| Formula | Symmetry | System | measured | Functional | Remark | Result |
|---|---|---|---|---|---|---|
| Zn₂Ag₄CaSr₅ | C2/m | pressure: 8 GPa | - | GGA-PBEsol | - | near-Fermi-level density of states (DOS, window half-width ≈ 0.4 eV) 0.659 states/eV per atom |
| AuPt₂Hf | I4/mmm | +1% isotropic strain within the (001) plane | - | PET-MAD-S 1.6 (machine-learned potential) | - | V/N 16.9 Å^3/atom |
| Cd₃ZnRhSc | R3m | - | - | PET-OMAD-S (machine-learned potential) | doubtful: the cell and its end members may not have kept one structure | energy relative to the composition-weighted average of ScRhZn₄ and ScRhCd₄ in their F4̄3m forms 23.23 meV per atom |
| CoRuY₄ | I422 | at the lattice parameters of Sc₄RuCo | - | PET-OMat-S (machine-learned potential) | without LO-TO splitting | highest phonon wavenumber at q = 0 (without LO–TO splitting) 235 1/cm |
| Ga₇Hf | Fm3̄m | - | - | OFR2 | - | near-Fermi-level density of states (DOS, window half-width ≈ 0.2 eV) 0.462 states/eV per atom |
| SrBaI₂Br₂ | Pmn2₁ | - | - | r2SCANh | - | calculated band gap 4.63 eV |
| Zn₃Mg₂STe₄ | R3m | - | - | vdW-DF-cx | - | calculated direct gap Eg,dir 0.748 eV |
| Ti2Zr3S4Se6 | P3m1 | - | - | r2SCAN+rVV10 | doubtful: the gap is so narrow that the bands may be crossed or inverted | calculated direct gap Eg,dir 0.051 eV |
| MgZrSi | P6̄m2 | - | - | HISS | - | lowest zone-center optical phonon frequency (negative if imaginary) 72.98 1/cm |
| PbCdSTe | Pmm2 | - | - | HSE | - | conduction-band effective mass 0.22 m₀ |
| AgP₃O₆ | P2/m | - | - | r²SCAN | - | heat of formation -1.03 eV atom⁻¹ |
| In₆Ni₂CuPd₃ | R3̄ | at the lattice parameters of Pd₃CuAu₂In₆ | - | HSE | - | near-Fermi-level density of states (DOS, window half-width ≈ 0.4 eV) 0.358 states/eV per atom |
| Zr₂Se | P6₃/mmc | +1% isotropic strain within the (112̄0) plane | unstrained Zr2Se (Pnnm): volume = 19.91 Å³/atom (diffraction) | r²SCAN | - | V/N 22.2 Å^3/atom |
| Cu₂Pt₃ | P3̄m1 | - | - | HSE | - | V/N 14.0 Å^3/atom |
| ZnHfN2 | P3m1 | - | - | GGA-PBEsol | - | V/N 11.8 Å^3/atom |
| Cd₃Mg₂Te₅ | I4̄m2 | [100] axis strained uniaxially by +1.6% | Cd0.6Mg0.4Te (alloy, F-43m): band gap = 2.35 eV (film, 5 K) | WC | - | calculated direct gap Eg,dir 1.314 eV |
| half-Heusler IrTaGe | - | -1% isotropic strain within the (110) plane | - | r²SCAN | - | D_calc 13.98 g cm⁻³; ⟨dNN⟩ 2.572 angstrom; minimum first-shell coordination distance d_min of Ge 2.572 angstrom; distance from Ge to its farthest first-shell neighbor 2.591 angstrom; out-of-plane strain normal to (110) 0.884 % |
| CdLi₂SiSe₂Te₂ | C2 | - | - | GGA-PBEsol | - | shear sound speed (polycrystalline) 1.686 km/s; Debye temperature from elastic wave velocities 189.4 K |
| VNICl₃ | P1̄ | - | - | LDA | - | heat of formation -0.93 eV atom⁻¹ |
| Zn₂HgMgS₄ | P3m1 | - | - | MACE-MPA-0+D3(BJ) (machine-learned potential) | - | heat of formation -0.84 eV atom⁻¹ |
| CaCsRbH₄ | I4mm | - | - | BLYP | - | hole eff. mass (directional harmonic avg.) 1.317 m₀ |
| SnPtGe | F-43m | - | - | AM05 | - | V/N 20.5 Å^3/atom |
| TiNb₂Mg | P4/mmm | - | - | GGA-PBEsol | - | stiffness matrix element C11 224.9 GPa; stiffness matrix element C12 73.34 GPa; stiffness matrix element C13 67.41 GPa; stiffness matrix element C33 203.6 GPa; stiffness matrix element C44 42.87 GPa |
| AgPdCa₂P₂ | P6̄m2 | at the lattice parameters of Ca₂PdCuP₂ | - | GGA-PBEsol | - | calculated band gap 0.00 eV |
| Au₂Mg₂Ca | I4/mmm | - | - | MS0 | - | calculated band gap 0.00 eV |
| CoCaLiH₆ | F4̄3m | - | - | GW (G₀W₀@HSE06) | - | calculated band gap 4.50 eV |
| PbSn₂GeSe₈ | P2/m | +4.5% [100]/[010] shear strain | - | rev-vdW-DF2 | - | near-Fermi-level density of states (DOS, window half-width ≈ 0.4 eV) 0.552 states/eV per atom |
| Sb₅AlN₃P₃ | P3m1 | at the lattice parameters of In₅AlN₃P₃ | - | LDA | - | calculated band gap 0.00 eV |
| Ti₂HfScO₄ | P2/m | - | - | GGA-PBEsol | - | V/N 10.2 Å^3/atom |
| double perovskite NbScBa₂O₆ | Fm3̄m | - | - | GGA-PBEsol | - | lowest zone-center optical phonon frequency (negative if imaginary) 81.81 1/cm |
| Lu₂MgO₄ | Fd3̄m | - | - | TASK | - | conduction-band effective mass 0.61 m₀ |
| Hf2Cu2Si2AsP | P4mm | - | - | PET-OMat-S (machine-learned potential) | - | V/N 15.6 Å^3/atom |